At the GGA-PBEsol level, MgSbSe2Br (C2/m) shows a bulk modulus of 32 GPa.
According to SOGGA, Zn<sub>4</sub>MgS<sub>4</sub>Se (R3m) (+1% (0001) biaxial strain) has a calculated smallest direct gap of 1.618 eV.
According to EAM (force field), PdAg5 (Cmmm) (+0.8% biaxial strain in the (100) plane) has an energy relative to the unstrained cell of 0.551 meV/atom and a mean in-plane stress, positive in tension of 0.647 GPa.
According to PET-MAD-S 1.6+D3(BJ) (machine-learned potential), full-Heusler TaFe2Al (Fm-3m) (at 8 GPa) has a volume of 12 Å³/atom.
At the r²SCAN level, SnPt3Ge2 (P6/mmm) (on the lattice of SnCo3Ge2) shows a density of states within about 0.2 eV of the Fermi level of 0.482 states/eV per atom.
At the GGA-PBEsol level, HgSnAsSb (R3m) (remark: without LO-TO splitting) shows a highest zone-center phonon frequency of 212 cm-1.
At the PET-OMat-S (machine-learned potential) level, ZrHfGeP (R3m) shows a lowest optical phonon at the zone centre (negative if imaginary) of 123.8 cm⁻¹.
Experimentally, unstrained La2O2Te (I4/mmm) has a = 4.113, c = 13.08 Å (diffraction). At the r²SCAN level, La<sub>2</sub>O<sub>2</sub>Te (I4/mmm) (+1.5% uniaxial strain parallel to [110]) shows a lattice constant a of 4.152 Å, a lattice constant c of 13.09 Å, a density of 6.439 g/cm³, a mean distance to the nearest neighbour of 2.628 Å, a shortest distance from Te to its first shell of neighbours of 3.582 Å and a longest distance from Te to its first shell of neighbours of 4.454 Å.
According to TASK, In<sub>2</sub>Au<sub>2</sub>SeS<sub>3</sub> (Cm) has a mean electron effective mass of 0.79 m_e.
According to MACE-MPA-0 (machine-learned potential), PdLaSi (P-6m2) has a volume of 23 Å³/atom.
At the M06-HF level, Bi<sub>2</sub>RbNaO<sub>4</sub> (C2) shows a calculated smallest direct gap of 9.131 eV.
According to r²SCAN+rVV10, NiPt<sub>2</sub>Mo (P4/mmm) has a formation energy of -0.1 eV/atom.
According to GGA-PBEsol, Cu<sub>2</sub>RaCl<sub>6</sub> (Immm) (keeping the RaAg<sub>2</sub>Cl<sub>6</sub> lattice) has a lowest optical phonon at the zone centre (negative if imaginary) of -73.26 cm⁻¹.
According to r²SCAN, VW<sub>3</sub>CN (Imm2) (remark: without LO-TO splitting) has a highest zone-center phonon frequency of 736 cm-1.
According to MACE-MPA-0 (machine-learned potential), Ga<sub>2</sub>InBAs<sub>4</sub> (Pm) has a shear modulus (Hill average) of 30.10 GPa, a Young's modulus (Hill average) of 78.44 GPa, a Poisson's ratio (Hill average) of 0.303, a Vickers hardness (empirical estimate) of 4.546 GPa, a longitudinal speed of sound in a polycrystal of 4.535 km/s and a transverse speed of sound in a polycrystal of 2.412 km/s.
At the PET-OMAD-S (machine-learned potential) level, La<sub>2</sub>Cd<sub>2</sub>Sb<sub>2</sub>N (I4/mmm) (remark: without LO-TO splitting) shows a highest zone-center phonon frequency of 418 cm-1.
According to HSE06, GaFeO<sub>3</sub> (P6<sub>3</sub>/mmc) (remark: not the ground state) has a volume of 10 Å³/atom.
According to r²SCAN, GaPt<sub>2</sub>TiSr (I-4m2) (-1% (001) biaxial strain) has a lowest optical phonon at the zone centre (negative if imaginary) of 94.86 cm⁻¹.
At the r²SCAN level, In<sub>3</sub>AgSb<sub>2</sub>Te<sub>2</sub> (P-4m2) (+2% (001) biaxial strain) shows a lowest optical phonon at the zone centre (negative if imaginary) of 29.68 cm⁻¹.
According to r²SCAN+D3(BJ)-ATM, Ba2AlTaO6 (Fm-3m) has a formation energy of -3.3 eV/atom.
At the SevenNet-0 (machine-learned potential) level, ordered Ta<sub>1.5</sub>Nb<sub>1.5</sub>Pt (R32) shows a formation energy of -0.4 eV/atom.
According to HSE06, ZnPt2Si2 (C2/m) has an elastic Debye temperature of 336.0 K.
At the WC level, IrAsTe (P2<sub>1</sub>3) shows a calculated smallest direct gap of 1.405 eV.
According to HSE06, Be<sub>2</sub>SrN<sub>2</sub> (I4/mcm) (keeping the BaBe<sub>2</sub>N<sub>2</sub> lattice) has a calculated smallest direct gap of 2.042 eV.
According to GGA-PBEsol, Cu<sub>5</sub>Si (P-62m) (-2% uniaxial strain parallel to [11-20]) has a volume of 11 Å³/atom.
At the LDA level, ordered AlAs<sub>0.4</sub>Sb<sub>0.6</sub> (Imm2) shows a hole mass (harmonic mean over directions) of 0.300 m_e.
According to PET-OMat-S (machine-learned potential), GaRbAsH (P3m1) has a shear modulus (Hill average) of 19.18 GPa, a Young's modulus (Hill average) of 47.32 GPa, an elastic constant C11 of 72.02 GPa, an elastic constant C12 of 17.58 GPa, an elastic constant C13 of 15.83 GPa and an elastic constant C33 of 37.31 GPa.
At the r²SCAN level, Ta3NbW4 (Cmmm) shows a density of states within about 0.2 eV of the Fermi level of 0.766 states/eV per atom.
According to r²SCAN+D3(BJ), Cu<sub>2</sub>V<sub>2</sub>Ti<sub>3</sub>Ta (Pmm2) has a calculated band gap of 0.0 eV.
According to GGA-PBEsol, Sc<sub>3</sub>LuN<sub>4</sub> (P4/mmm) has a volume of 12 Å³/atom.
At the r²SCAN level, ZnTlAlS3Te (P1) shows a volume of 25 Å³/atom.
According to rVV10, Sn<sub>3</sub>Ti<sub>2</sub>S<sub>4</sub>Se<sub>6</sub> (P3m1) has a formation energy of -0.7 eV/atom.